Calculated properties

Task: estimate the PBE result for LaAlO3 (space group I4/mcm, #140).
Answer: energy of formation -3.32 eV/atom
Measurements on LaAlO3 (perovskite, R-3c) find a formation enthalpy of -1801.6 kJ/mol, or -3.7345 eV/atom (298 K).

Task: estimate the r²SCAN+rVV10 result for the (1 0 0) face of Sr2MgB2O6 (space group C2/m, #12) (film thickness 8.0 Å) (remark: doubtful: it includes the strain energy of another functional's geometry).
Answer: surface energy 1.20 J/m2

Q: What does LDA give for hexagonal antiperovskite LiBa3N?
A: The density of states within about 0.4 eV of the Fermi level is 0.842 states/eV per atom.

Task: estimate the HSE06@PBE result for the (0 1 0) face of Al2B3P5 (space group Cm, #8) (film thickness 6.8 Å).
Answer: calculated band gap 1.49 eV

Task: estimate the r2SCAN result for a sheet of orthorhombic GeS (space group Pnma) (2 layers).
Answer: calculated band gap 1.69 eV
Experimentally, GeS (Pnma) has a band gap of 1.6 eV (nanostructure, 60 layers, absorption edge).

Task: estimate the PBE+D3 result for the (10-10) face of ordered ZnS0.5Se0.5 (space group P63mc, #186) (film thickness 10.3 Å).
Answer: electron affinity 4.21 eV

Q: What does PBE give for the Ge_Ga defect (next to 4 Li, 1 Pd and 3 Pt) in Li4PtPdGa2 (space group R3m, #160) (on 1 of 8 sublattice sites)?
A: The substitution energy is 0.04 eV.

Task: estimate the PBEsol result for the (0001) surface of Rh3Si2 (space group P-3m1) (10.1 Å film).
Answer: density of states within about 0.2 eV of the Fermi level 0.548 states/eV per atom

Q: What does PW91 give for the Zn_Al defect in NaTl-type LiAl (with 6.25% zinc) (remark: doubtful)?
A: The density of states within about 0.4 eV of the Fermi level is 0.144 states/eV per atom.

Q: What does LDA give for a free-standing 2D crystal of α-SnO (layer count 5) (remark: doubtful)?
A: The work function is 4.22 eV.
As measured, SnO (P4/nmm) has a work function of 5.2 eV (film).

Task: estimate the PBE result for Zr2GeSiO8 (space group I-4).
Answer: lattice constant a 4.843 Å and lattice constant c 10.67 Å

Q: What does HSE06@PBE give for the (11-20) surface of Ga2PAs (space group P3m1) (7.8 Å film)?
A: The electron affinity is 3.55 eV.

Task: estimate the PBEsol result for MoTaTe4 (space group P-6m2).
Answer: density of states within about 0.4 eV of the Fermi level 0.438 states/eV per atom

Task: estimate the PBE result for EuS (space group Fm-3m) (remark: doubtful).
Answer: density of states within about 0.4 eV of the Fermi level 0.292 states/eV per atom and spin polarisation near the Fermi level 80.50 %

Task: estimate the PBE result for the (11-20) face of ordered In0.5Ga0.5N (space group R-3m, #166) (film thickness 9.4 Å).
Answer: work function 4.62 eV

Task: estimate the MACE-MPA-0 (machine-learned potential) result for a free-standing 2D crystal of ordered As2Se1.5S1.5.
Answer: energy of formation -0.12 eV/atom

Q: What does r2SCAN give for the V_Se⁰ defect in NbWSe2Te2 (space group P-6m2, #187) (simulation box of 24 atoms) (remark: doubtful)?
A: The density of states within about 0.4 eV of the Fermi level is 0.288 states/eV per atom.

Task: estimate the r²SCAN+rVV10 result for the (110) surface of VNbO4 (space group I41md) (9.4 Å film).
Answer: ionization energy 5.68 eV

Q: What does optB88-vdW give for the (0 0 1) face of AuCuSn2 (space group Pnnm, #58) (film thickness 8.8 Å) (remark: doubtful: it includes the strain energy of another functional's geometry)?
A: The surface energy is 0.83 J/m2.

Q: What does PBEsol give for fcc Ir (space group Fm-3m, #225)?
A: The density of states within about 0.4 eV of the Fermi level is 0.866 states/eV per atom.

Task: estimate the PBEsol result for the V_Si⁰ defect in SnSi2Ge3 (space group I-4m2, #119) (simulation box of 30 atoms).
Answer: mean outward shift of the defect site's first shell of neighbours -0.430 Å and largest shift of a host atom 0.606 Å

Task: estimate the r2SCAN result for the (0 1 0) face of ordered In0.2Ga0.4Al0.4As (space group Cm, #8) (film thickness 8.2 Å).
Answer: electron affinity 3.94 eV

Q: What does r2SCAN give for the Sb_Sn defect (3-fold site) in Ge2Si3C3Sn2 (space group P3m1, #156) (on 1 of 6 sublattice sites)?
A: The density of states within about 0.4 eV of the Fermi level is 0.139 states/eV per atom.

Task: estimate the PBE+D3(BJ) result for a free-standing 2D crystal of SnCuO2 (space group P4mm, #99) (layer count 4) (remark: doubtful).
Answer: work function 5.14 eV

Q: What does WC give for the (1 0 0) face of Co2HfSi2 (space group I4/mmm, #139) (film thickness 7.5 Å)?
A: The work function is 4.43 eV.

Q: What does PBEsol give for the (10-11) face of trigonal Te (space group P3121, #152) (film thickness 17.9 Å)?
A: The mean distance to the nearest neighbour is 2.825 Å, the distance between the film's outermost nuclei is 18.45 Å and the shortest distance between two atoms is 2.648 Å.

Task: estimate the PBE+D3(BJ) result for a sheet of MoSTe (space group P-3m1) (2 layers).
Answer: cleavage energy 0.52 J/m2

Task: estimate the LDA result for the (1 0 0) face of AlTaO4 (space group I-4m2, #119) (film thickness 3.8 Å).
Answer: calculated band gap 4.16 eV

Q: What does optB88-vdW give for the (11-20) surface of wurtzite CdTe (space group P63mc) (9.2 Å film)?
A: The ionization energy is 5.58 eV.
In experiments on CdTe (phase not stated), the ionisation energy is 5.78 eV (photothreshold).

Task: estimate the PBEsol result for the (001) surface of Sc2GaN3 (space group I4/mmm) (13.2 Å film).
Answer: mean distance to the nearest neighbour 2.117 Å, distance between the film's outermost nuclei 10.80 Å and shortest distance between two atoms 2.087 Å

Q: What does PBE give for ordered Sc2Hf0.5Zr0.5O5 (space group Amm2, #38)?
A: The calculated band gap is 4.48 eV.

Q: What does r2SCAN give for ordered NbAs0.5P0.5 (space group Pc, #7)?
A: The energy of mixing from NbP and NbAs in the I41md structure is 17.03 meV/atom.